First-principles data

When CdPb3S3Se (R3m) (on the lattice of CdHg3S3Se) is calculated with PBEsol (remark: doubtful: the gap is so narrow that the bands may be crossed or inverted), the computed smallest direct gap is 0.466 eV.

We ran PBEsol on TlY2RbTe4 (P-6m2, No. 187) and found that its static dielectric constant is 15.9.

We ran r²SCAN on MoY6O12 (R-3, No. 148) (-3% [11-20] uniaxial strain) (remark: without LO-TO splitting) and found that its highest zone-center phonon is 767 cm⁻¹.

When Hg2ZnAu6Pt3 (Cmm2, No. 35) ((100) biaxial strain, ε = -2%) is calculated with HSE06, the volume is 17.0 Å³ per atom.

When Mo2WSTe3Se2 (Cm, No. 8) ((001) biaxial strain, ε = +3%) is calculated with r2SCAN+rVV10, the volume is 24.1 Å³ per atom.

When SiO2 (I-42d, No. 122) is calculated with non-SCC DFTB (tight binding), the volume is 14.1 Å³ per atom. Experimentally, SiO2 (P3121) has a volume of 12.58 Å³/atom (diffraction).

We ran r2SCAN0+SOC on SbInF6 (R-3) and found that its computed smallest direct gap is 5.956 eV.

We ran PBEsol on HfTa2W3 (Amm2) and found that its formation energy is 0.02 eV per atom.